Simulation summary

compound & space group & case & method & remark & magnetic moment per atom [μB/atom] & experimental value \\
\hline
Mn$_4$PdZn$_3$ & Im$\bar{3}$m, no. 229 & - & AM05 & - & 0.0 & - \\
NiOSSr & Pmmm, no. 47 & - & revPBE & doubtful & 0.3 & - \\
nickel (Ni) & - & - & optB86b-vdW & - & 0.6 & saturation moment per atom 0.604 μB (fcc, 0 K) \\
Cr$_2$NiSn$_2$ & Pnma, no. 62 & - & PBE & - & 0.0 & - \\
Ba$_2$FeMnO$_6$ & P4/mmm, no. 123 & +3% biaxial strain in the (001) plane & HSE06 & - & 0.7 & - \\
Co3Zn2O8 & P63mc & +1% biaxial strain in the (0001) plane, other dimensions held & PBEsol & - & 0.2 & - \\
ordered W$_{0.5}$Mo$_{0.5}$Co$_3$ & P$\bar{6}$m2, no. 187 & - & PBE & - & 0.2 & - \\
FeTe$_2$Zn & P$\bar{4}$m2, no. 115 & +3.6% uniaxial strain along [110] & PBE & - & 0.0 & - \\
CoFe$_9$Pt$_2$ & P4/mmm, no. 123 & - & LDA & - & 2.2 & - \\
Co$_3$Fe$_4$Pd & Im$\bar{3}$m, no. 229 & +3% uniaxial strain along [111] & PBE & - & 2.1 & - \\
B2 CoFe & Pm-3m & - & PBE & - & 2.3 & saturation moment per atom 2.4 μB (nearly complete atomic order) \\
LiMnSeTe & Cm, no. 8 & - & PBE & - & 0.0 & - \\
O$_2$SeV$_2$ & I4$_1$md, no. 109 & at 4.5 GPa & rSCAN & - & 0.6 & - \\
CrVO3 & R32 & - & revTPSS & - & 0.0 & - \\
CoFeNi$_2$ & Pmm2, no. 25 & - & LAK & - & 1.5 & - \\
YTiO3 & R3c & - & LDA & - & 0.2 & YTiO3 (orthorhombic GdFeO3-type perovskite, Pnma): saturation moment per atom 0.168 μB (single crystal, 5 K, SQUID magnetometry) \\
AsCr$_2$ & P4/nmm, no. 129 & - & PBE & - & 0.0 & - \\
Co$_3$Mn & Pm$\bar{3}$m, no. 221 & on the lattice of MnZn3 & BLYP & - & 2.2 & unstrained Co0.75Mn0.25 (alloy, Fm-3m): saturation moment per atom 0.5 μB (magnetisation) \\
CaMnO$_4$Sn & Imma, no. 74 & +3% uniaxial strain along [100], other dimensions held & PBE & - & 0.7 & - \\
CsLiMnO$_3$ & Cmcm, no. 63 & - & r2SCAN & - & 0.0 & - \\
CoFe$_2$Pd & P4/mmm, no. 123 & -0.8% uniaxial strain along [100] & RPBE & - & 2.0 & - \\
Fe$_3$Zn & Pm$\bar{3}$m, no. 221 & on the lattice of Fe3Ag & PBEsol & doubtful & 1.9 & - \\
half-Heusler MnPtSn & F-43m & -1% biaxial strain in the (111) plane & PBE & - & 1.2 & unstrained MnPtSn (C1b, F-43m): saturation moment per atom 1.14 μB \\
Ca$_3$Ni$_3$Sr$_4$ & P6$_3$mc, no. 186 & - & PBE & - & 0.0 & - \\